crystal; space group; system; lab value; theory; remark; result
FeSe; P4/nmm; -; -; rev-vdW-DF2; doubtful; "near-Fermi-level density of states (DOS, window half-width ≈ 0.2 eV) 0.752 states/eV per atom; mean magnitude of the group velocity on the Fermi surface 2.487 10⁵ m/s"
L12-ordered Fe3Pt; -; -; volume = 12.97 Å³/atom (diffraction); RPBE; -; mean atomic volume 14 Å³ per atom
ZnGeN2 (zinc germanium nitride); P3m1; -; -; GGA-PBEsol; -; formation enthalpy -0.1 eV per atom
Sn2GeSiO8; I-4; -; -; GGA-PBEsol; -; static k value 19
Pb8SSe7; Amm2; -1% uniaxial strain along [100]; -; rev-vdW-DF2; -; "d_max from S to its first coordination shell 3.164 Å; mean lateral strain ε_lat 0.065 %"
NaW2S4; P2/m; -; -; MACE-MPA-0 (machine-learned potential); -; "VRH shear modulus G 31.77 GPa; Hill-averaged Young's modulus 75.61 GPa; Poisson's ratio (Voigt–Reuss–Hill average) 0.190; longitudinal wave velocity of the polycrystalline aggregate 3.587 km s⁻¹; transverse acoustic velocity v_T in polycrystalline form 2.219 km s⁻¹; Debye temperature Θ_D from the average sound velocity 272.6 K"
Ni2CN; P4/mmm; on the lattice of V2CN; -; r²SCAN; doubtful; minimum optical phonon frequency ω_min at the Γ point (imaginary modes negative) -300.8 cm^-1
HfPtSi; F-43m; +2% biaxial strain in the (110) plane; -; GGA-PBE; -; static k value 20
Zn2SSe; P-4m2; +0.8% biaxial strain in the (110) plane; -; PET-OMat-S+D3(BJ) (machine-learned potential); -; mean atomic volume 21 Å³ per atom
AuAlSe2; -; free-standing 2D crystal, +0.75% biaxial strain in its plane; -; RPBE; doubtful; EA 4.6 eV
Zn2SeTe; R3m; -2.4% biaxial strain in the (0001) plane; -; PET-MAD-S 1.6 (machine-learned potential); -; "elastic strain energy 10.37 meV/atom; average in-plane normal stress (+ tensile, − compressive) -2.829 GPa"
HfZrCl6; P312; -; -; DFT-LDA; -; near-Fermi-level density of states (DOS, window half-width ≈ 0.2 eV) 0.694 states/eV per atom
Mg3GeO4; Cm; at 9 GPa; -; HSE06@PBE; -; computed minimum vertical band gap 3.994 eV
Mo2S3Se; P21/m; +1.5% uniaxial strain along [010], other dimensions held; Mo2S3Se (alloy, P63/mmc): optical gap = 1.79 eV (1 layer, photoluminescence); PBE0@PBE; -; computed electronic band gap 1.9 eV
Sr2FeNbO6 (strontium iron niobate); P4/mmm; -; -; GGA-PBE; not the ground state; net spin moment 0.4 Bohr magnetons per atom
CdHgS2; P3m1; +2.4% biaxial strain in the (10-10) plane, other dimensions held; -; DFT-LDA; -; minimum optical phonon frequency ω_min at the Γ point (imaginary modes negative) 35.02 cm^-1
GeZrO4; Cmmm; +1% uniaxial strain along [010]; -; WC; -; "elastic strain energy 1.544 meV/atom; σ (uniaxial, tension positive) 4.377 GPa"
Ge3Si7; Cm; -1.2% uniaxial strain along [100]; -; GFN1-xTB (tight binding); doubtful: the gap is so narrow that the bands may be inverted; electron band mass 0.33 mₑ
Hf2ZrSi3N8; P1; -1% biaxial strain in the (010) plane; -; GGA-PBEsol; -; "d_max from Zr to its first coordination shell 2.212 Å; out-of-plane strain ε_⊥ for the (010) orientation 0.719 %"
Co4GeSi; P-6m2; at 6 GPa; -; MACE-MPA-0 (machine-learned potential); -; mean atomic volume 11 Å³ per atom
KLiTe; P4/nmm; +1.5% biaxial strain in the (001) plane; -; r²SCAN+D3(BJ); -; "elastic strain energy 1.598 meV/atom; average in-plane normal stress (+ tensile, − compressive) 0.588 GPa"
gamma-tellurium dioxide; P212121; -; "a = 4.351, b = 4.898, c = 8.576 Å (diffraction, on the paper's own axes); TeO2 (tetragonal, P41212): density = 5.99 g/cm³ (298 K, X-ray density)"; GGA-PBE; -; "length of lattice vector a 4.476 Å; b-axis length 5.111 Å; lattice parameter c 8.820 Å; theoretical density 5.254 g/cm^3; average distance from each atom to its closest neighbor 1.899 Å; shortest O–neighbor distance in the first coordination shell 1.881 Å"
SnSi7; P-43m; +1.5% uniaxial strain along [110]; -; GW (G0W0@PBE); -; computed electronic band gap 0.6 eV
Al4P3As; I-42m; -; -; DFT-LDA; -; "stiffness matrix element C13 63.43 GPa; stiffness matrix element C33 127.9 GPa; stiffness matrix element C44 61.74 GPa; Poisson's ratio (Voigt–Reuss–Hill average) 0.264; empirically estimated Vickers hardness 7.193 GPa; longitudinal wave velocity of the polycrystalline aggregate 7.302 km s⁻¹"
Sr2ZrSnO6; I4/m; -; -; GGA-PBE; -; computed electronic band gap 4.1 eV
Pb2SnTiO6; R3m; +0.8% uniaxial strain along [0001]; -; PET-OMat-S (machine-learned potential); -; mean atomic volume 14 Å³ per atom
Sn2SiC; R3m; at 4 GPa; -; rev-vdW-DF2; -; "near-Fermi-level density of states (DOS, window half-width ≈ 0.2 eV) 0.369 states/eV per atom; mean magnitude of the group velocity on the Fermi surface 7.619 10⁵ m/s"
CaY2CrO6; R-3; -3% biaxial strain in the (0001) plane, other dimensions held; -; AM05; -; "near-Fermi-level density of states (DOS, window half-width ≈ 0.2 eV) 0.548 states/eV per atom; near-E_F spin polarization 100 %; maximum spin magnetic moment on a single atom 1.878 Bohr magnetons"
Pt3Fe; Cmmm; +4.5% biaxial strain in the (001) plane, other dimensions held; -; GGA-PBEsol; -; "average distance from each atom to its closest neighbor 2.742 Å; shortest Fe–neighbor distance in the first coordination shell 2.742 Å; d_max from Fe to its first coordination shell 2.838 Å"
LiGaSe2 (lithium gallium selenide); Fdd2; -; LiGaSe2 (Pna21): volume = 22.98 Å³/atom (diffraction); GGA-PBE; -; mean atomic volume 24 Å³ per atom
MoMnNi2; Pmmm; -; -; MACE-MPA-0 (machine-learned potential); not the ground state; "VRH shear modulus G 87.31 GPa; Hill-averaged Young's modulus 224.1 GPa; largest normal-mode wavenumber at the simulation cell's Brillouin-zone center 238.7 cm^-1; Poisson's ratio (Voigt–Reuss–Hill average) 0.283; longitudinal wave velocity of the polycrystalline aggregate 5.682 km s⁻¹; transverse acoustic velocity v_T in polycrystalline form 3.125 km s⁻¹"
Li3As (lithium arsenide); P63/mmc; on the lattice of Li3Sb; -; DFT-LDA; -; incompressibility 17 GPa